Simulation summary

* Ta2ZrC3 (No. 12), C2/m order with 50% unlike pairs: WC (remark: doubtful: it includes the strain energy of another functional's geometry) ΔEf -0.79 eV atom⁻¹
* SnTi3S8 (No. 115): PET-OMat-S (machine-learned potential) ΔEf -0.76 eV atom⁻¹
* ordered CdSe0.25Te0.75 (No. 160): DFT (PBEsol) ΔEf -0.41 eV atom⁻¹
* GaIn2P3 (No. 9): DFT-LDA ΔEf -0.27 eV atom⁻¹
* SnGe2SiO8 (Immm): DFT (PBEsol) ΔEf -1.94 eV atom⁻¹
* Tl3Cu5O4 (C2): LAK (remark: doubtful: it includes the strain energy of another functional's geometry) ΔEf -0.65 eV atom⁻¹
* Pt2CoSi6 (No. 164): SevenNet-l3i5 (machine-learned potential) ΔEf -0.47 eV atom⁻¹
* GaInNAs (No. 160): revPBE ΔEf 0.26 eV atom⁻¹
* In2GaAlS6 (R3): PBE+D3(BJ) ΔEf -0.83 eV atom⁻¹
* Sb2Ga3N5 (No. 160): DFT (PBEsol) (remark: doubtful) ΔEf 0.01 eV atom⁻¹
* ordered Ge0.375Si0.625 (No. 6): PET-OMat-S (machine-learned potential) ΔEf 0.02 eV atom⁻¹
* MoSeTe (No. 186): DFT-LDA ΔEf -0.44 eV atom⁻¹
* ordered Hf0.4Zr0.2Ti0.4N (No. 8): r2SCAN meta-GGA (remark: doubtful: it includes the strain energy of another functional's geometry) ΔEf -1.95 eV atom⁻¹
* ordered Hf0.5Ti0.5N (No. 123): DFT (PBEsol) ΔEf -1.94 eV atom⁻¹
* Ge2Al2O5 (No. 164): DFT (PBE) (remark: doubtful: it includes the strain energy of another functional's geometry) ΔEf -1.71 eV atom⁻¹
* rutile-type zirconium dioxide (No. 136): DFT (PBE) (remark: doubtful: it includes the strain energy of another functional's geometry) ΔEf -3.37 eV atom⁻¹; vs lab value: ZrO2 (phase not stated): formation enthalpy = -1101.3 kJ/mol (298 K)
* CuAuCs2O2 (No. 12): r2SCAN meta-GGA ΔEf -1.00 eV atom⁻¹
* AgNb (No. 166): DFT (PBE) ΔEf 0.29 eV atom⁻¹
* AlGa2P2Sb (No. 156): PET-MAD-S 1.6 (machine-learned potential) ΔEf -0.43 eV atom⁻¹
* PbO, sheet: DFT-LDA ΔEf -1.34 eV atom⁻¹
* AgLaTiO4 (I4mm): SevenNet-l3i5 (machine-learned potential) ΔEf -2.54 eV atom⁻¹
* β-GaSe (P63/mmc): r2SCAN+D4 (remark: doubtful: it includes the strain energy of another functional's geometry) ΔEf -0.67 eV atom⁻¹; vs lab value: GaSe (phase not stated): formation enthalpy = -145 kJ/mol (single crystal, 298.15 K, combustion and synthesis calorimetry)
* Zn4Cu2AuPt (No. 47): SevenNet-l3i5 (machine-learned potential) ΔEf -0.25 eV atom⁻¹
* umangite (Cu3Se2): PET-OMat-S (machine-learned potential) ΔEf -0.15 eV atom⁻¹; vs lab value: formation enthalpy = -98.9 kJ/mol (powder, 298.15 K, calorimetry)